DFT results

GGA-PBE run on Mg2ZrSnO6 (P4/mmm) (remark: doubtful) finished: direction-averaged hole mass m_h (harmonic mean) = 1.505 m0
LAK run on Mg3NiO4 (Pm-3m) (remark: doubtful) finished: direction-averaged hole mass m_h (harmonic mean) = 1.228 m0
PET-MAD-S 1.6 (machine-learned potential) run on InVO2S2 (Cmmm) finished: bulk modulus = 127 GPa
MACE-MPA-0 (machine-learned potential) run on strontium stannate (SrSnO3) (Imma) finished: total energy with respect to the Pm-3m structure = -40.54 meV atom⁻¹
GGA-PBE run on ordered Hf0.25Ti0.75Si2 (C222), +1% (001) biaxial strain finished: mean density of states in a window of roughly ±0.4 eV centred on E_F = 0.344 states/eV per atom
GGA-PBEsol run on PtHgO2 (P21/c), +1% uniaxial strain along [010] finished: energy relative to the unstrained structure = 0.137 meV atom⁻¹, stress along the uniaxial loading direction (positive for tension) = 0.364 GPa
GGA-PBE run on Sn5Ge4Si (R3m) finished: mean density of states in a window of roughly ±0.2 eV centred on E_F = 0.161 states/eV per atom
CHGNet 0.3.0 (machine-learned potential) run on MnNbO4 (Cmmm), at 15 GPa (remark: doubtful: it relaxed to a cell whose proportions differ from the given one's by over 8%) finished: V/N = 11 Å^3/atom
HSE06@PBE run on BiSb3Se6, sheet, +2.25% biaxial strain in its plane finished: IP = 5.8 eV
GGA-PBEsol run on ordered Mg1.5Zn0.5SiO4 (R-3m) finished: computed band gap E_g = 3.4 eV
r²SCAN run on AgGaSeS (I212121) finished: distance from S to its farthest first-shell neighbor = 2.547 Å
GGA-PBE run on In2AlSb3 (Imm2) finished: heat of formation = -0.1 eV/atom
GGA-PBE run on Ge2InSb3Se8 (C222) finished: mean density of states in a window of roughly ±0.4 eV centred on E_F = 0.295 states/eV per atom
SevenNet-l3i5 (machine-learned potential) run on ordered Ga0.5Al0.5Sb (Pmn21) finished: V/N = 30 Å^3/atom
HSE06@PBE run on wurtzite ZnSe (P63mc), +2% biaxial strain in the (0001) plane finished: computed lowest direct band-gap energy E_dir = 2.021 eV [experiment: unstrained ZnSe (wurtzite, P63mc): band gap = 2.8 eV (0 K, direct)]
PET-OMat-S (machine-learned potential) run on ordered KTa0.5Nb0.5O3 (P4/mmm), +1.5% [100] uniaxial strain finished: lowest zone-centre optic mode frequency (negative when imaginary) = -252.2 cm⁻¹
GGA-PBE run on tin telluride (SnTe) (R-3m), cell parameters taken from GeTe (remark: without LO-TO splitting) finished: maximum zone-center phonon frequency (no LO-TO splitting) = 91 cm⁻¹ [experiment: unstrained SnTe (rock salt, Fm-3m): zone-centre TO phonon = 3.2 meV, or 25.8 cm⁻¹ (4 K)]
PBE+D3(BJ) run on Ga2SeTe2 (R-3m) finished: density ρ = 6.486 g/cm^3, mean nearest-neighbour distance = 2.737 Å, lattice parameter a = 3.967 Å, c = 26.69 Å, ⟨d⟩ from the Ga site to its 6 NNs = 2.770 Å
WC run on ordered AlP0.6Sb0.4 (R3m) finished: V/N = 24 Å^3/atom
GGA-PBEsol run on cubic Laves phase CaNi2 finished: lattice parameter a = 7.071 Å, density ρ = 5.918 g/cm^3, mean nearest-neighbour distance = 2.644 Å [experiment: a = 7.252 Å (cubic Laves phase, powder XRD)]
LDA run on aluminum chloride (AlCl3) (C2/m), pressure: 4 GPa finished: computed lowest direct band-gap energy E_dir = 4.695 eV
optB88-vdW run on CaTi4O8 (R-3m) (remark: doubtful) finished: mean density of states in a window of roughly ±0.4 eV centred on E_F = 0.486 states/eV per atom, spin polarization around the Fermi energy = 18.26 %
LDA run on ordered Hf0.75Ti0.25O2 (Immm) finished: lattice parameter a = 6.215 Å, b lattice parameter = 6.651 Å, c = 6.654 Å, density ρ = 8.589 g/cm^3, mean nearest-neighbour distance = 1.987 Å
PW91 run on AuNiZn2 (Fm-3m) finished: V/N = 14 Å^3/atom
LDA run on CaZnO2 (P3m1) finished: lattice parameter a = 3.461 Å, c = 5.375 Å, density ρ = 4.092 g/cm^3, mean nearest-neighbour distance = 2.003 Å, minimum first-shell distance around Zn = 1.915 Å, distance from Zn to its farthest first-shell neighbor = 2.056 Å
GGA-PBEsol run on GaInBN3 (P3m1) finished: direction-averaged hole mass m_h (harmonic mean) = 0.358 m0
optB86b-vdW run on PtNi3SiGe3 (Pm) finished: computed band gap E_g = 0.0 eV
GGA-PBEsol run on Sc2InN3 (Immm) finished: lattice parameter a = 3.220 Å, b lattice parameter = 4.539 Å, c = 9.579 Å, density ρ = 5.853 g/cm^3, mean nearest-neighbour distance = 2.225 Å
EAM (force field) run on Cu15Al4 (P4/mmm), +4.5% (001) biaxial strain finished: energy relative to the unstrained structure = 15.63 meV atom⁻¹, mean in-plane normal stress in the tension-positive convention = 4.380 GPa
GGA-PBE run on germanium selenide (GeSe), 2D sheet, under an in-plane biaxial strain of +3% finished: IP = 4.9 eV
GGA-PBEsol run on orthorhombic platinum monogermanide, -3.6% (001) biaxial strain finished: lattice parameter a = 5.534 Å, b lattice parameter = 3.569 Å, c = 6.353 Å, density ρ = 14.17 g/cm^3, mean nearest-neighbour distance = 2.464 Å, minimum first-shell distance around Ge = 2.464 Å [experiment: PtGe (Pnma): a = 5.719, b = 3.697, c = 6.084 Å (diffraction, on the paper's own axes)]
PBE+D3(BJ) run on ordered SnS1.5Se0.5 (P3m1), +1% (0001) biaxial strain (remark: doubtful) finished: direction-averaged hole mass m_h (harmonic mean) = 1.203 m0